Calculated properties

Crystal  Symmetry  Case  Theory  Result  measured
cadmium silicon phosphide chalcopyrite  -  Mg-on-Cd substitution, 1 of 8 replaced  HSE06 hybrid DFT  theoretical widest gap near the Fermi level 2.019 eV; theoretical gap between filled and empty levels 2.019 eV  undoped CdSiP2 (I-42d): band gap = 2.2 eV
HfSe₃ (hafnium triselenide)  P2₁/m, no. 11  -  CAM-B3LYP  theoretical widest gap near the Fermi level 3.329 eV; theoretical gap between filled and empty levels 3.329 eV  band gap = 1.02 eV
cesium potassium bromide CsK₂Br₃  P3̄m1, no. 164  -  evGW0@r2SCAN  theoretical widest gap near the Fermi level 7.042 eV; theoretical gap between filled and empty levels 7.042 eV  -
Sr₂SnO₄ (strontium orthostannate)  P4₂/ncm, no. 138  vanadium-on-Sn substitution, 1 of 4 replaced  r2SCAN meta-GGA  theoretical widest gap near the Fermi level 1.530 eV; theoretical gap between filled and empty levels 0.826 eV  undoped Sr2SnO4 (Cmce): optical gap = 4.6 eV (roughly, at an unstated temperature, by optical absorption)
MgZn₅SSe₅  Cm, no. 8  Sb-on-Zn substitution (site 1 of 5), 1 of 15 replaced  HSE06 hybrid DFT  theoretical widest gap near the Fermi level 1.054 eV; theoretical gap between filled and empty levels 1.054 eV; net spin moment of the cell 1 μB; largest spin moment on one atom 0.371 μB  -
Zn6S5Se  C222  neutral S vacancy (site 3 of 3), 24-atom cell  r2SCAN meta-GGA  theoretical widest gap near the Fermi level 2.202 eV; theoretical gap between filled and empty levels 2.202 eV  -
La₄N₂Se₃  C2/c, no. 15  P-on-N substitution, 1 of 8 replaced  DFT-LDA  theoretical widest gap near the Fermi level 1.155 eV; theoretical gap between filled and empty levels 1.155 eV  -
TiPtS3Se  Cm  -  r2SCANh+SOC  theoretical widest gap near the Fermi level 0.966 eV; theoretical gap between filled and empty levels 0.966 eV  -
In₆Ga₂TeSe₇  -  neutral Te on the Ga site (next to 1 In, 1 Se and 2 Te) in a sheet, 32 atoms per supercell  HISS  theoretical widest gap near the Fermi level 1.476 eV; theoretical gap between filled and empty levels 1.476 eV; net spin moment of the cell 1 μB; largest spin moment on one atom 0.380 μB  -
indium aluminum phosphide In₅AlP₆  Pmm2, no. 25  -  HSE06 hybrid DFT  theoretical widest gap near the Fermi level 1.742 eV; theoretical gap between filled and empty levels 1.742 eV  -
Ga₂SeTe₂  Cm, no. 8  -  DFT (PBEsol)  theoretical widest gap near the Fermi level 0.960 eV; theoretical gap between filled and empty levels 0.960 eV  Ga2SeTe2 (defect zincblende with ordered vacancy planes, F-43m): band gap = 1.22 eV (optical transmission and reflectance)
barium zirconium tin oxide Ba₂ZrSnO₆  Fm3̄m, no. 225  neutral Zr on the Sn site, 40 atoms per supercell  PBEsol0  theoretical widest gap near the Fermi level 6.162 eV; theoretical gap between filled and empty levels 6.162 eV  undoped BaZr0.5Sn0.5O3 (alloy, Pm-3m): band gap = 4.2 eV (UV-vis diffuse reflectance at room temperature)